DFT results

Compound	Space group	Case	Theory	Remark	Result	measured
CuAlCl₂Br₂	Cm	-	PBE+D3(BJ)	-	formation energy -1.04 eV/atom	-
ZrSSe	-	sheet	DFT (r2SCAN)	doubtful	ionization potential 6.04 eV	-
Nb₄SSe₇	P3m1	-2% biaxial strain parallel to (0001)	DFT (LDA)	doubtful	density of states within about 0.4 eV of the Fermi level 0.681 states/eV per atom	-
rock-salt InN	Fm-3m	-	DFT (r2SCAN)	-	volume 12.7 Å³/atom	InN (P63mc): volume 15.39 Å³/atom (diffraction)
Si₃GeN₄SeO	P1	-0.75% biaxial strain parallel to (100)	DFT (r2SCAN)	-	volume 12.9 Å³/atom	-
MnNiF4	Cmmm	-	PBE+U	-	volume 12.4 Å³/atom	-
MnFeCo₃Ni₃	P4mm	uniaxial strain ∥ [001]: +1.5%	DFT-PBEsol	-	magnetic moment 1.32 μB/atom	-
iron trigallide	P4₂/mnm	+1.5% biaxial strain parallel to (001)	PET-MAD-S 1.6+D3(BJ) (machine-learned potential)	-	volume 15.5 Å³/atom	unstrained FeGa3 (P42/mnm): volume 16.07 Å³/atom (diffraction)
Si₃As₃N	P6₃/m	+1.5% biaxial strain parallel to (0001)	DFT-PBEsol	-	energy relative to the unstrained cell 3.212 meV/atom; mean in-plane stress, positive in tension 1.733 GPa	-
InGa3Al3P7	Cm	-	DFT-PBEsol	-	volume 20.9 Å³/atom	-
vanadium disilicide	Fddd	-	PET-MAD-S 1.6 (machine-learned potential)	-	volume 12.4 Å³/atom	VSi2 (P6422): volume 12.82 Å³/atom (diffraction)
PdNi5	P-6m2	-	DFT (r2SCAN)	-	magnetic moment 0.64 μB/atom	-
SnGeSi₁₀	Cm	-2% biaxial strain parallel to (100)	DFT (r2SCAN)	-	hole mass (harmonic mean over directions) 0.210 m_e; energy relative to the unstrained cell 11.75 meV/atom; mean in-plane stress, positive in tension -4.519 GPa	-
CrAlBr₆	-	sheet	hybrid DFT (HSE06)	-	largest spin moment on one atom 3.066 μB	-
Sr₂FeOsO₆	I4/mmm	-	PBE+U	-	volume 12.6 Å³/atom	-
MnCo2Ge	Fm-3m	-	SCAN	-	magnetic moment 1.25 μB/atom	saturation moment per atom 1.28 μB (L21, spontaneous magnetisation at 4.2 or 5 K)